First-principles data

- TaW2Ga in Ama2: r2SCAN E_f -0.06 eV/atom
- tetragonal Cu2Sb2O2SSe in P4mm: rev-vdW-DF2 cell volume per atom 15.9 Å³ per atom
- HfZr2NiSi4 in Pm, -0.75% biaxial strain in the (010) plane: MS2 density of states within about 0.2 eV of the Fermi energy 0.507 states/eV per atom
- Bi2S3 in P31c, -0.8% biaxial strain in the (0001) plane: r2SCAN cell volume per atom 26.4 Å³ per atom [measured: unstrained Bi2S3 (Pnma): volume 25.36 Å³/atom (diffraction)]
- Hf3TiS8, sheet: HISS electron affinity (EA) 5.32 eV
- rhombohedral KNaSr2Cl6 in R3, +2.25% uniaxial strain parallel to [11-20]: HSE06 lattice constant a 7.450 angstrom, c-axis lattice parameter 19.58 angstrom, crystal density 2.348 g/cm³, mean NN distance 2.900 angstrom, shortest Sr–X distance (X in the first shell) 2.867 angstrom, maximum first-shell bond length around strontium 2.950 angstrom
- rhombohedral Pb3Sn2S3Te2 in R3m: BEEF-vdW (remark: doubtful: it includes the strain energy of another functional's geometry) E_f -0.44 eV/atom
- C22H18O2 in P-1, at 2 GPa: rVV10 (remark: without LO-TO splitting) top zone-centre optical mode 3181 cm⁻¹
- rhombohedral CaSbO3 in R-3, at the lattice parameters of CaBiO3: HLE17 average electron effective mass 0.49 m0
- Pt2Cu in Fd-3m: HSE06 E_f 0.10 eV/atom
- Li2PtH6 in Fm-3m, +2% uniaxial strain along [110]: r2SCAN energy difference ΔE with respect to the unstrained lattice 0.529 meV/atom, σ_uniaxial (tensile > 0) 1.244 GPa
- TaTi5Co2 in P-4m2: PET-OMat-S (machine-learned potential) lowest zone-center optical phonon frequency (negative if imaginary) 103.5 cm⁻¹
- orthorhombic Ba2Fe13O22 in Cmce: PBEsol+DMFT highest long-lived on-site d-electron moment in the paramagnetic (PM) phase 4.714 μ_B, max. instantaneous d moment 4.740 μ_B
- Li5NCl2 in Immm: PBEsol+D3(BJ) cell volume per atom 14.7 Å³ per atom
- MgHg2Be2Te5 in Imm2: SevenNet-0+D3(BJ) (machine-learned potential) (remark: without LO-TO splitting) top zone-centre optical mode 449 cm⁻¹
- trigonal Hf6GeAs2 in P3: PET-MAD-S 1.6 (machine-learned potential) transverse elastic wave velocity in the polycrystal 2.267 km s⁻¹, Debye temperature from elastic constants 281.4 K
- FeGaO4 in I41md, -1.6% biaxial strain in the (001) plane: PBEsol density of states within about 0.4 eV of the Fermi energy 0.343 states/eV per atom, maximum site-projected spin moment 1.982 μ_B, energy difference ΔE with respect to the unstrained lattice 5.536 meV/atom, average of the two in-plane principal stresses (tension taken as positive) -6.026 GPa
- rhombohedral CdCr2VO6 in R3: r2SCAN (remark: doubtful: the cells may differ in a second way, such as a distortion that only some of them made, so their differences needn't come from the stated change) mean NN distance 1.959 angstrom, shortest O–X distance (X in the first shell) 1.915 angstrom
- hexagonal Ti2SnN in P63/mmc, (0001)-plane biaxial strain: -1%: PBEsol density of states within about 0.2 eV of the Fermi energy 0.749 states/eV per atom, energy difference ΔE with respect to the unstrained lattice 1.203 meV/atom, average of the two in-plane principal stresses (tension taken as positive) -0.559 GPa
- hexagonal HfZrAsP in P-6m2: HSE06 density of states within about 0.2 eV of the Fermi energy 0.206 states/eV per atom, isotropic shear modulus μ (Hill approximation) 83.69 GPa, aggregate Young's modulus Y (VRH) 210.1 GPa, elastic constant C11 213.4 GPa, elastic constant C12 99.11 GPa, elastic constant C13 102.6 GPa
- monoclinic MoTiTe4 in P2/m: r2SCAN+rVV10 (remark: doubtful: a missing or small moment may come from starting with too little spin, or none) E_f -0.45 eV/atom
- SnS2 in R-3m, -2.4% uniaxial strain along [1-100]: HSE06+D3 calculated lowest direct bandgap 2.287 eV, energy difference ΔE with respect to the unstrained lattice 5.289 meV/atom, σ_uniaxial (tensile > 0) -2.969 GPa [measured: unstrained SnS2 (CdI2 type (C6), P-3m1): smallest direct gap 2.88 eV (direct transition, optical absorption)]
- monoclinic Sr2HfAsO6 in P21/c: MACE-MPA-0 (machine-learned potential) lowest zone-center optical phonon frequency (negative if imaginary) -93.33 cm⁻¹
- Rb4ZnCdGeSn in Cm, on the lattice of Rb4ZnCdPbSn: HSE06 calculated lowest direct bandgap 0.676 eV